PtCoNi2Si8 (Cm); SevenNet-0 (machine-learned potential); lowest q = 0 optical phonon frequency ν_opt (minus sign if imaginary) 35.42 cm^-1
lithium hydride LiH (Fm-3m), biaxially strained by -1% in the (111) plane; DFT-PBEsol; lowest q = 0 optical phonon frequency ν_opt (minus sign if imaginary) 648.8 cm^-1; mean electronic dielectric constant ε∞ 4.758 [observed: unstrained LiH (Fm-3m): electronic permittivity 3.61]
tungsten niobium silicide W2NbSi6 (Fmmm); SevenNet-0 (machine-learned potential); lowest q = 0 optical phonon frequency ν_opt (minus sign if imaginary) 74.70 cm^-1
zirconium molybdenum nitride ZrMoN2 (P-6m2), biaxially strained by +1% in the (0001) plane; PET-OMAD-S (machine-learned potential); lowest q = 0 optical phonon frequency ν_opt (minus sign if imaginary) 147.1 cm^-1